DFT results

r2SCAN predicts that LiPPdSe4 (space group I4/mcm) has an electron density of states mass of 1.0 m_e, an effective density of conduction states at 300 K of 2.6e+19 per cm³, a distance to the next conduction band of 0.52 eV, a hole mass of 1.0 m_e, a hole density of states mass of 1.0 m_e and an effective density of valence states at 300 K of 2.6e+19 per cm³.
r2SCAN+rVV10 predicts that Cs3CdBr6 (space group Cmc21) has a mean Bader basin volume (Cs) of 40.5 Å³, a mean Bader basin volume (Cd) of 19.1 Å³ and a mean Bader basin volume (Br) of 42.4 Å³.
r2SCAN+U shifted to the HSE06 gap gives CrF4Li (space group P2_1/c) an onset of direct absorption at 1 per μm of 5.43 eV, a calculated onset above band gap of 0.26 eV, an onset of direct absorption at 10 per μm of 7.06 eV, a direct absorption at 589 nm of 0.00 per μm and an efficiency of an ideal solar cell 0.5 μm thick by direct absorption of 0.0 %.
HSE06 predicts that Bi2Ca2Mg (space group Cmc2_1) has a calculated least direct gap of 1.02 eV, a calculated band gap with spin-orbit coupling of 0.20 eV and a calculated least direct gap with spin-orbit coupling of 0.51 eV.
r2SCAN gives FIrLaP (space group P4/nmm) a nearest neighbours (Ir–P) of 2.39 Å and a nearest neighbours (La–F) of 2.58 Å.
r2SCAN predicts that CsF6HgZn (space group Imma) has a states at Fermi level with spin-orbit coupling of 0.29 per eV per atom.
r2SCAN gives CuFeV (space group Cmcm) a plasma frequency of 4.37 eV, a rms Fermi velocity of 4.03 ×10⁵ m/s, a resistivity times mean free path of 11.2 ×10⁻¹⁶ Ω m², a lowest plasma frequency of 3.10 eV, a highest plasma frequency of 5.23 eV and a resistivity times mean free path along best axis of 8.01 ×10⁻¹⁶ Ω m².
r2SCAN gives CeMg2Cu9 (space group P63/mmc) a calculated band gap of 0.00 eV. In experiments on CeMg2Cu9 (P63/mmc), the band gap is 0 eV (a metal, no gap).
HSE06 gives C16H10CrO6S (space group P2_1/m) a calculated band gap of 2.82 eV.
r2SCAN predicts that AlBiLa14 (space group P4/mmm) has a shear modulus of 20.5 GPa, a Young's modulus of 50.1 GPa, a Poisson ratio of 0.22, a density of 6.52 g/cm³, a hydrostatic bulk modulus of 29.7 GPa and a universal anisotropy index of 0.75.
r2SCAN+rVV10 predicts that Br8H2OsTl (space group C2/m) has an electron mass (along b) of 0.64 m_e, an electron mass (at 7° from a) of 3.8 m_e and an electron mass (at 7° from the normal to the ab plane) of 10 m_e.
r2SCAN gives MgPt9Zn2 (space group P4/mmm) a states at Fermi level with spin-orbit coupling of 0.95 per eV per atom and a cohesive energy with spin-orbit coupling of 4.67 eV/atom.
r2SCAN+rVV10 gives Bi2CaMgNa2 (space group Pmc2_1) a nearest neighbours (Mg–Bi) of 2.90 Å, a nearest neighbours (Na–Bi) of 3.12 Å and a nearest neighbours (Ca–Bi) of 3.22 Å.
r2SCAN gives CuLaPtSn2 (space group P4/nmm) a colour CIELAB (L*) of 75, a colour CIELAB (a*) of 1, a colour CIELAB (b*) of 4 and a colour CIELAB (C*) of 4.
r2SCAN+U gives MgMn4O8 (space group R-3m) an energy above hull of 51 meV/atom and a density of 4.15 g/cm³.
r2SCAN predicts that Ca2Ge3Pt4Zn (space group P-4m2) has a formation energy of -0.84 eV per atom.
r2SCAN gives Al3CePd2 (space group P6/mmm) a unscreened plasma energy of free electrons of 4.08 eV, a plasmonic quality −ε1/ε2 at 633 nm of 0.48, a sunlight absorbed by an opaque piece of 41 %, a daylight through a 10 nm film of 42 % and a mean interband ε2 from 800 to 2500 nm of 27.
r2SCAN+SOC predicts that AlBS3 (space group Cmc2_1) has a valence spin splitting of 0.00 meV and a conduction spin splitting of 0.00 meV.
r2SCAN predicts that OSnTi3 (space group Pm-3m) has a mean Bader basin volume (Ti) of 11.8 Å³, a mean Bader basin volume (Sn) of 28.9 Å³ and a mean Bader basin volume (O) of 10.1 Å³.
r2SCAN+SOC predicts that Ag2S3Si (space group Cc) has a r2SCAN gap with the coupling of 1.80 eV.
r2SCAN gives Fr3ZnH5 (space group I4/mcm) a volume of 24.5 Å³ per atom.
HSE06 predicts that Ba2MnO4 (space group I4/mmm) has a calculated band gap of 1.73 eV.
r2SCAN+rVV10 predicts that P2S6Zr (space group Fdd2) (remark: elastically unstable) has an elastic constant (C11) of 16.5 GPa, an elastic constant (C12) of 8.9 GPa, an elastic constant (C13) of 3.7 GPa, an elastic constant (C22) of 21.5 GPa, an elastic constant (C23) of 15.6 GPa and an elastic constant (C33) of 48.1 GPa.
r2SCAN predicts that MnNb4S8 (space group P6_3/mmc) has a colour CIELAB (L*) of 65, a colour CIELAB (a*) of 0.00, a colour CIELAB (b*) of -4 and a colour CIELAB (C*) of 4.
r2SCAN shifted to the HSE06 gap predicts that CaCu2O2 (space group I4_1/amd) has a calculated onset above band gap of 0.01 eV, an onset of direct absorption at 10 per μm of 3.28 eV, a direct absorption at 589 nm of 0.00 per μm and an efficiency of an ideal solar cell 0.5 μm thick by direct absorption of 7.6 %.
r2SCAN gives BiMn2Se4 (space group Cmcm) an electrons per atom (filled shells, Bi 6s) of 2.0, a band centre from the Fermi level (filled shells, Bi 6s) of -10.87 eV, an electrons per atom (filled shells, Bi 6p) of 2.3, an electrons per atom (filled shells, Mn 3d) of 5.3, a band centre from the Fermi level (filled shells, Mn 3d) of -3.56 eV and an electrons per atom (filled shells, Se 4p) of 4.8.
r2SCAN+SOC gives BrF6Li (space group C2/m) a valence spin splitting of 0.00 meV, a valence spin splitting coefficient α of 0.00 eV Å, a conduction spin splitting of 0.00 meV and a conduction spin splitting coefficient α of 0.00 eV Å.
r2SCAN predicts that Al5Ba5P (space group P-6m2) has a mean Bader basin volume (Ba) of 30.4 Å³, a mean Bader basin volume (Al) of 27.2 Å³ and a mean Bader basin volume (P) of 49.2 Å³.
r2SCAN gives A-site-ordered perovskite Cu3O12PrRu4 (remark: metallic, and in good metals electrons carry most of the heat) a bulk over shear modulus of 2.57, a longitudinal sound speed of 6.96 km/s, a transverse sound speed of 3.52 km/s, a mean sound speed of 3.95 km/s, a Debye temperature of 539 K and a minimum lattice thermal conductivity of 1.6 W/(m K).
r2SCAN predicts that Mg3ZnO4 (space group Cm) has a mean Bader charge (Mg) of 1.73 e, a mean Bader charge (Zn) of 1.25 e and a mean Bader charge (O) of -1.61 e.
r2SCAN predicts that BaZn2Ga2 (space group I4/mmm) has a formation energy of -0.36 eV per atom.
r2SCAN predicts that Mg5Sn2Sr (space group Immm) has a bulk modulus of 41 GPa.